Computed values

Hf4Se3S5, 2D form; HSEsol; E_vac − E_VBM: 6.40 eV
MnGeCl6 in R3, #146, 2D form, 1L; LDA; E_vac − E_VBM: 6.08 eV
Hf2ZrS6 in C2/m, #12, 2D form, 2 ML; GGA-PBE; E_vac − E_VBM: 6.60 eV
PbHgSe2 in R3m, #160, 2D form, 2 ML; HSE06@PBE (remark: doubtful); E_vac − E_VBM: 6.33 eV
wurtzite InSb in P63mc, (11-20) surface, 4.6 Å film; LDA; E_vac − E_VBM: 5.09 eV; vs measured: InSb (F-43m): ionisation energy 4.8 eV (sum of gap and electron affinity)
magnesia (001) surface, 8.3 Å thin film; GGA-PBEsol; E_vac − E_VBM: 5.18 eV; vs measured: MgO (Fm-3m): ionisation energy 6.7 eV (MIES)
HgMgTe2 (11-20) surface in R3m, #160, 4.6 Å thin film; r²SCAN; E_vac − E_VBM: 5.69 eV
2H epsilon-gallium(II) selenide, 2D form, 1L; HSE06@PBE; E_vac − E_VBM: 6.32 eV; vs measured: GaSe (P-6m2): ionisation energy 5.4 eV (ultraviolet photoemission in ultrahigh vacuum)